1. SnZnSe2 in R3m, sheet, 3 layers: PBE+D3 (remark: doubtful) conduction band minimum below the vacuum level 6.2 eV
2. Ga3Al2As4Sb in Imm2, (010) surface, 4.1 Å film: PBE conduction band minimum below the vacuum level 3.8 eV
3. W2Se3S in Cm, no. 8, two-dimensional (2D) nanosheet, 2 layers: PBE+D3(BJ) (remark: doubtful) conduction band minimum below the vacuum level 3.5 eV
4. MgSiO3 (001) in C2/m, no. 12, 11.0 Å film: PBEsol conduction band minimum below the vacuum level 3.4 eV
5. KMnS2 (001) in C2/c, no. 15, 4.9 Å film: PBE conduction band minimum below the vacuum level 4.3 eV
6. GaAlP2 (100) in Pmn2_1, no. 31, 3.8 Å film: PBEsol conduction band minimum below the vacuum level 3.9 eV
7. Cs2NaBr3 (11-20) in P-3m1, no. 164, 4.7 Å film: PBEsol conduction band minimum below the vacuum level 1.5 eV
8. Sn2SSe3 in Cm, sheet, 3 layers: TPSS (remark: doubtful) conduction band minimum below the vacuum level 5.2 eV
9. CdSbS2Br (010) in C2/m, no. 12, 7.8 Å film: PBEsol conduction band minimum below the vacuum level 4.3 eV
10. Mo4S6TeSe, two-dimensional (2D) nanosheet: LDA (remark: doubtful) conduction band minimum below the vacuum level 4.6 eV
11. w-BN in P63mc, (10-10) surface, 4.4 Å film: HSE06 conduction band minimum below the vacuum level 1.0 eV [experiment: BN (cubic, F-43m): electron affinity -0.3 eV]
12. 1T-HfSe2, two-dimensional (2D) nanosheet, 2 layers: LDA conduction band minimum below the vacuum level 5.4 eV
13. In2GaAsP2 in Cc, (010) surface, 18.5 Å film: PBEsol conduction band minimum below the vacuum level 4.2 eV
14. B2AsSb (11-20) in R3m, no. 160, 8.9 Å film: PBE conduction band minimum below the vacuum level 4.6 eV
15. BPC2 (110) in P222_1, no. 17, 14.3 Å film: RPBE conduction band minimum below the vacuum level 4.5 eV
16. FeAs2 in Pnnm, (010) surface, 11.7 Å film: rSCAN (remark: doubtful) conduction band minimum below the vacuum level 5.1 eV
17. SrF2, (111) surface slab, about 10 Å thick, with H for the outermost F: HSE06 conduction band minimum below the vacuum level 1.0 eV
18. InGaSeTe in P3m1, sheet, 1 layer: PBE+D3(BJ) (remark: doubtful) conduction band minimum below the vacuum level 3.7 eV
19. alpha-cristobalite SiO2 (001), 5.3 Å film: PBEsol conduction band minimum below the vacuum level 4.9 eV [experiment: SiO2 (amorphous): electron affinity 0.9 eV (300 K, approximate)]
20. tetragonal YOCl (100) in P4/nmm, no. 129, 9.8 Å film: revPBE conduction band minimum below the vacuum level 1.6 eV
21. Si2GeSn (11-20) in P3m1, no. 156, 8.2 Å film, hydrogen-capped: PBE conduction band minimum below the vacuum level 3.4 eV
22. Mg2Hg2ZnTe5 (010) in Cm, no. 8, 6.8 Å film: PBEsol conduction band minimum below the vacuum level 3.8 eV
23. orthorhombic GeS in Pnma, no. 62, two-dimensional (2D) nanosheet, 2 layers: HSE06@PBE conduction band minimum below the vacuum level 3.2 eV [experiment: GeS (Pnma): electron affinity 4.11 eV (photoemission ionisation energy minus band gap)]
24. SnGeSiN4 (010) in P2_1/m, no. 11, 6.2 Å film: LDA conduction band minimum below the vacuum level 5.5 eV